DFT results

Experimentally, NbAs (Weyl semimetal phase, I41md) at ambient pressure has a Debye temperature of 450 K (single crystal, calorimetric, thermal relaxation calorimetry). DFT-PBEsol gives tetragonal NbAs [I4$_1$md] (at 2.5 GPa) a second-order elastic constant C$_{44}$ of 94.46 GPa, a ν$_{VRH}$ of 0.278, a longitudinal acoustic velocity (polycrystalline average) of 6.227 km s⁻¹, a transverse elastic wave velocity in the polycrystal of 3.451 km s⁻¹ and a Debye temperature (elastic) of 445.8 K.

PET-MAD-S 1.6 (machine-learned potential) predicts that hexagonal Mo$_2$AsP [P-6m2] has a second-order elastic constant C$_{44}$ of 147.4 GPa, a ν$_{VRH}$ of 0.205, a longitudinal acoustic velocity (polycrystalline average) of 6.662 km s⁻¹, a transverse elastic wave velocity in the polycrystal of 4.058 km s⁻¹ and a Debye temperature (elastic) of 538.1 K.

PET-OMAD-S (machine-learned potential) gives delafossite LaCuO$_2$ [R-3m] a second-order elastic constant C$_{44}$ of 8.41 GPa, a ν$_{VRH}$ of 0.428, a longitudinal acoustic velocity (polycrystalline average) of 5.058 km s⁻¹, a transverse elastic wave velocity in the polycrystal of 1.795 km s⁻¹ and a Debye temperature (elastic) of 231.6 K.

When Au (Fm-3m) is measured, the C44 is 42 GPa (fcc), the Poisson's ratio is 0.42 (fcc), the longitudinal speed of sound is 3.24 km/s (approximate), the transverse speed of sound is 1.2 km/s (polycrystal, 295 K) and the Debye temperature is 165 K (fcc, 0 K, calorimetric). DFT-PBEsol gives Au [Fm-3m] a second-order elastic constant C$_{44}$ of 36.58 GPa, a ν$_{VRH}$ of 0.433, a longitudinal acoustic velocity (polycrystalline average) of 3.297 km s⁻¹, a transverse elastic wave velocity in the polycrystal of 1.132 km s⁻¹ and a Debye temperature (elastic) of 149.1 K.

Measurements on CsAu (Pm-3m) find a Debye temperature of 72 K (CsCl type, from Moessbauer data, at 1 bar, Au-197 Moessbauer). DFT-PBEsol predicts that cubic CsAu [Pm-3m] has a second-order elastic constant C$_{44}$ of 11.00 GPa, a ν$_{VRH}$ of 0.271, a longitudinal acoustic velocity (polycrystalline average) of 1.849 km s⁻¹, a transverse elastic wave velocity in the polycrystal of 1.036 km s⁻¹ and a Debye temperature (elastic) of 104.3 K.

PET-OMAD-S (machine-learned potential) predicts that tetragonal CSiGe$_2$ [P-4m2] has a second-order elastic constant C$_{44}$ of 90.42 GPa, a ν$_{VRH}$ of 0.252, an empirically estimated Vickers hardness of 9.899 GPa, a longitudinal acoustic velocity (polycrystalline average) of 6.469 km s⁻¹, a transverse elastic wave velocity in the polycrystal of 3.723 km s⁻¹ and a Debye temperature (elastic) of 485.8 K.

MACE-MPA-0 (machine-learned potential) predicts that rhombohedral CuGaS$_2$ [R-3m] has a second-order elastic constant C$_{44}$ of 7.80 GPa and a ν$_{VRH}$ of 0.371.

DFT-PBEsol gives Ir2P [Fm-3m] a second-order elastic constant C$_{44}$ of 51.88 GPa, a ν$_{VRH}$ of 0.349, a longitudinal acoustic velocity (polycrystalline average) of 5.222 km s⁻¹, a transverse elastic wave velocity in the polycrystal of 2.516 km s⁻¹ and a Debye temperature (elastic) of 348.4 K.

PET-OMat-S (machine-learned potential) gives tetragonal BeCuS$_2$ [P-4m2] a second-order elastic constant C$_{44}$ of 39.35 GPa, a ν$_{VRH}$ of 0.340, a longitudinal acoustic velocity (polycrystalline average) of 5.916 km s⁻¹, a transverse elastic wave velocity in the polycrystal of 2.912 km s⁻¹ and a Debye temperature (elastic) of 386.6 K.

DFT-PBEsol predicts that B3 BeSe has a second-order elastic constant C$_{44}$ of 67.66 GPa, a ν$_{VRH}$ of 0.226, a longitudinal acoustic velocity (polycrystalline average) of 5.932 km s⁻¹, a transverse elastic wave velocity in the polycrystal of 3.531 km s⁻¹ and a Debye temperature (elastic) of 454.3 K.

PET-OMAD-S (machine-learned potential) gives tetragonal KCu$_2$Se$_2$ [I4/mmm] a second-order elastic constant C$_{44}$ of 16.92 GPa, a ν$_{VRH}$ of 0.310, a longitudinal acoustic velocity (polycrystalline average) of 3.400 km s⁻¹, a transverse elastic wave velocity in the polycrystal of 1.783 km s⁻¹ and a Debye temperature (elastic) of 216.4 K.

PET-MAD-S 1.6 (machine-learned potential) predicts that HfAl2 [P6/mmm] has a second-order elastic constant C$_{44}$ of 88.78 GPa, a ν$_{VRH}$ of 0.251, a longitudinal acoustic velocity (polycrystalline average) of 5.365 km s⁻¹, a transverse elastic wave velocity in the polycrystal of 3.094 km s⁻¹ and a Debye temperature (elastic) of 394.4 K.

DFT-PBEsol predicts that tetragonal Ti$_2$TaRu$_3$ [P4/mmm] has a second-order elastic constant C$_{44}$ of 95.50 GPa, an intraband plasma frequency ω$_p$ (isotropic average) of 4.205 eV, a Drude ħω_p (ab-plane component) of 4.425 eV, a ħω_p,c of 3.727 eV, a direction-averaged ρλ of 13.45 10⁻¹⁶ Ω m² and a ρλ perpendicular to the c-axis of 12.73 10⁻¹⁶ Ω m².

PET-OMat-S (machine-learned potential) predicts that Hf2NbCN2 [P-3m1] has a second-order elastic constant C$_{44}$ of 184.3 GPa, a ν$_{VRH}$ of 0.251, a longitudinal acoustic velocity (polycrystalline average) of 6.301 km s⁻¹, a transverse elastic wave velocity in the polycrystal of 3.633 km s⁻¹ and a Debye temperature (elastic) of 528.4 K.

Experimentally, CdTe (F-43m) has a C44 of 19.9 GPa (cubic, single crystal), a Poisson's ratio of 0.41 (zincblende), a longitudinal speed of sound of 3.4 km/s (zincblende, 300 K), a transverse speed of sound of 1.7 km/s (zincblende, 300 K) and a Debye temperature of 164 K (sphalerite, 0 K). DFT-PBEsol predicts that sphalerite-type CdTe has a second-order elastic constant C$_{44}$ of 19.71 GPa, a ν$_{VRH}$ of 0.347, a longitudinal acoustic velocity (polycrystalline average) of 3.213 km s⁻¹, a transverse elastic wave velocity in the polycrystal of 1.554 km s⁻¹ and a Debye temperature (elastic) of 160.2 K.

PET-OMat-S (machine-learned potential) gives rhombohedral TiZrVC$_2$ [R3m] a second-order elastic constant C$_{44}$ of 32.40 GPa, a ν$_{VRH}$ of 0.322, a longitudinal acoustic velocity (polycrystalline average) of 6.721 km s⁻¹, a transverse elastic wave velocity in the polycrystal of 3.447 km s⁻¹ and a Debye temperature (elastic) of 493.9 K.

PET-OMat-S (machine-learned potential) predicts that tetragonal HfTaNb$_2$N$_4$ [P4mm] has a second-order elastic constant C$_{44}$ of 54.28 GPa, a ν$_{VRH}$ of 0.334, a longitudinal acoustic velocity (polycrystalline average) of 6.203 km s⁻¹, a transverse elastic wave velocity in the polycrystal of 3.100 km s⁻¹ and a Debye temperature (elastic) of 463.6 K.

PET-OMAD-S (machine-learned potential) predicts that trigonal YAlN$_2$ [P3m1] has a second-order elastic constant C$_{44}$ of 14.17 GPa, a ν$_{VRH}$ of 0.404, a longitudinal acoustic velocity (polycrystalline average) of 6.155 km s⁻¹, a transverse elastic wave velocity in the polycrystal of 2.474 km s⁻¹ and a Debye temperature (elastic) of 345.2 K.

DFT-PBE predicts that trigonal SrZn$_2$As$_2$ [P-3m1] (on the lattice of SrZn2Sb2) has a second-order elastic constant C$_{44}$ of 16.44 GPa, a ν$_{VRH}$ of 0.139, a longitudinal acoustic velocity (polycrystalline average) of 3.214 km s⁻¹, a transverse elastic wave velocity in the polycrystal of 2.081 km s⁻¹ and a Debye temperature (elastic) of 224.6 K.

PET-OMAD-S (machine-learned potential) gives niccolite (NiAs) (at 4 GPa) a second-order elastic constant C$_{44}$ of 61.02 GPa, a ν$_{VRH}$ of 0.369, a longitudinal acoustic velocity (polycrystalline average) of 5.197 km s⁻¹, a transverse elastic wave velocity in the polycrystal of 2.367 km s⁻¹ and a Debye temperature (elastic) of 332.8 K.

In the lab, Sn (I41/amd) shows a Poisson's ratio of 0.33 (293 K, annealed), a Vickers hardness of 5 kgf/mm² (typical value), a transverse speed of sound of 1.67 km/s (298 K) and a Debye temperature of 200 K (low-temperature value). In the lab, Sn (phase not stated) shows a longitudinal speed of sound of 3.32 km/s (bulk (plate) velocity). DFT-PBEsol gives hexagonal diamond Sn [P63/mmc] a second-order elastic constant C$_{44}$ of 18.56 GPa, a ν$_{VRH}$ of 0.273, an empirically estimated Vickers hardness of 3.463 GPa, a longitudinal acoustic velocity (polycrystalline average) of 3.596 km s⁻¹, a transverse elastic wave velocity in the polycrystal of 2.009 km s⁻¹ and a Debye temperature (elastic) of 204.2 K.

PET-OMAD-S (machine-learned potential) gives D022 NbPd3 [I4/mmm] a second-order elastic constant C$_{44}$ of 114.7 GPa, a ν$_{VRH}$ of 0.315, a longitudinal acoustic velocity (polycrystalline average) of 5.343 km s⁻¹, a transverse elastic wave velocity in the polycrystal of 2.778 km s⁻¹ and a Debye temperature (elastic) of 375.6 K.

PET-OMAD-S (machine-learned potential) gives rhombohedral RbInSe$_2$ [R-3m] a second-order elastic constant C$_{44}$ of 19.90 GPa, a ν$_{VRH}$ of 0.302, a longitudinal acoustic velocity (polycrystalline average) of 3.442 km s⁻¹, a transverse elastic wave velocity in the polycrystal of 1.831 km s⁻¹ and a Debye temperature (elastic) of 200.1 K.

DFT-PBEsol predicts that AuCu3-type ScIn$_3$ [Pm-3m] has a second-order elastic constant C$_{44}$ of 26.09 GPa, a ν$_{VRH}$ of 0.322, a longitudinal acoustic velocity (polycrystalline average) of 3.717 km s⁻¹, a transverse elastic wave velocity in the polycrystal of 1.903 km s⁻¹ and a Debye temperature (elastic) of 226.2 K.

GFN1-xTB (tight binding) predicts that tetragonal Al$_3$P$_2$As [I-4m2] has a second-order elastic constant C$_{44}$ of 45.47 GPa, a ν$_{VRH}$ of 0.284, an empirically estimated Vickers hardness of 5.256 GPa, a longitudinal acoustic velocity (polycrystalline average) of 6.414 km s⁻¹, a transverse elastic wave velocity in the polycrystal of 3.521 km s⁻¹ and a Debye temperature (elastic) of 420.4 K.

PET-OMAD-S (machine-learned potential) predicts that tetragonal ZrHfC$_2$ [P4/mmm] has a second-order elastic constant C$_{44}$ of 115.0 GPa, a ν$_{VRH}$ of 0.231, a longitudinal acoustic velocity (polycrystalline average) of 6.563 km s⁻¹, a transverse elastic wave velocity in the polycrystal of 3.883 km s⁻¹ and a Debye temperature (elastic) of 552.0 K.

PET-OMAD-S (machine-learned potential) predicts that SrP [P-62m] has a second-order elastic constant C$_{44}$ of 34.28 GPa, a ν$_{VRH}$ of 0.251, a longitudinal acoustic velocity (polycrystalline average) of 4.796 km s⁻¹, a transverse elastic wave velocity in the polycrystal of 2.765 km s⁻¹ and a Debye temperature (elastic) of 303.0 K.

EAM (force field) gives tetragonal MoTaW$_2$ [P4/mmm] a second-order elastic constant C$_{44}$ of 128.2 GPa, a ν$_{VRH}$ of 0.299, a longitudinal acoustic velocity (polycrystalline average) of 5.109 km s⁻¹, a transverse elastic wave velocity in the polycrystal of 2.734 km s⁻¹ and a Debye temperature (elastic) of 358.7 K.

PET-OMAD-S (machine-learned potential) gives tetragonal SnGeSe$_4$ [I-4] a second-order elastic constant C$_{44}$ of 17.37 GPa, a ν$_{VRH}$ of 0.223, a longitudinal acoustic velocity (polycrystalline average) of 2.263 km s⁻¹, a transverse elastic wave velocity in the polycrystal of 1.351 km s⁻¹ and a Debye temperature (elastic) of 146.4 K.

When CaWO4 (I41/a) is measured, the C44 is 34 GPa (single crystal, 293 K), the Poisson's ratio is 0.293 (tetragonal, 295 K, Hill average of measured adiabatic single-crystal elastic constants), the longitudinal speed of sound is 4.697 km/s (tetragonal, 293 K, Hill average of measured adiabatic single-crystal elastic constants), the transverse speed of sound is 2.466 km/s (tetragonal, 293 K, Hill average of single-crystal elastic constants) and the Debye temperature is 355 K. PET-OMAD-S (machine-learned potential) predicts that tetragonal CaWO$_4$ [I4$_1$/a] has a second-order elastic constant C$_{44}$ of 28.54 GPa, a ν$_{VRH}$ of 0.345, a longitudinal acoustic velocity (polycrystalline average) of 4.381 km s⁻¹, a transverse elastic wave velocity in the polycrystal of 2.133 km s⁻¹ and a Debye temperature (elastic) of 305.0 K.

PET-OMAD-S (machine-learned potential) gives tetragonal WSiAs [P4/nmm] a second-order elastic constant C$_{44}$ of 102.0 GPa, a ν$_{VRH}$ of 0.315, a longitudinal acoustic velocity (polycrystalline average) of 5.149 km s⁻¹, a transverse elastic wave velocity in the polycrystal of 2.677 km s⁻¹ and a Debye temperature (elastic) of 360.6 K.

DFT-PBE gives LiGa2 [Fm-3m] a second-order elastic constant C$_{44}$ of 8.87 GPa, a ν$_{VRH}$ of 0.406, a longitudinal acoustic velocity (polycrystalline average) of 3.150 km s⁻¹, a transverse elastic wave velocity in the polycrystal of 1.256 km s⁻¹ and a Debye temperature (elastic) of 161.8 K.